{"formula": "BaPtSeO₆", "sg": "P312", "xc": "PBEsol", "elastic constant C13 [GPa]": 59.74, "elastic constant C33 [GPa]": 137.3, "elastic constant C44 [GPa]": 37.24, "Poisson's ratio (Hill average)": 0.324, "longitudinal speed of sound in a polycrystal [km/s]": 5.066, "transverse speed of sound in a polycrystal [km/s]": 2.583}
{"formula": "Ca₂IrZnC", "sg": "P4/mmm", "xc": "LDA", "density of states within about 0.2 eV of the Fermi level [states/eV per atom]": 0.454}
{"formula": "GaAl₅N₄P₂", "sg": "P3m1", "case": "P = 3 GPa", "xc": "PBEsol", "remark": "without LO-TO splitting", "highest zone-center phonon [cm⁻¹]": 723}
{"formula": "Al₂NP", "sg": "Pmc2₁", "case": "-1% isotropic strain within the (010) plane", "xc": "PBEsol", "volume [Å³ per atom]": 14.6}
{"formula": "elemental silicon-III", "experiment": "band gap = 0.03 eV (far-infrared transmission)", "xc": "HSE06", "calculated band gap [eV]": 0.00}
{"formula": "TiNbMo₂", "sg": "Fm-3m", "xc": "PBEsol", "volume [Å³ per atom]": 15.8}
{"formula": "InAl₃P₃As", "sg": "P3m1", "xc": "HSE06", "volume [Å³ per atom]": 22.3}
{"formula": "Sc3In3GaN7", "sg": "R3m", "case": "-1% biaxial strain in the (0001) plane", "xc": "PBEsol", "lowest optical phonon at the zone centre (negative if imaginary) [cm⁻¹]": 66.70}
{"formula": "BaCaP₂As₂", "sg": "P-1", "xc": "HSEsol", "energy of mixing from BaPAs and CaPAs in the P21/m structure [meV/atom]": 43.75}
{"formula": "YGaAl3N5", "sg": "Imm2", "case": "+1% biaxial strain in the (100) plane", "xc": "PBEsol", "remark": "without LO-TO splitting", "highest zone-center phonon [cm⁻¹]": 762}
{"formula": "SrMg", "sg": "Pmma", "xc": "PET-OMAD-S (machine-learned potential)", "volume [Å³ per atom]": 35.1}
{"formula": "Hf₂GaSb₃", "sg": "P-4m2", "xc": "r2SCAN+SOC", "formation energy [eV per atom]": -0.51}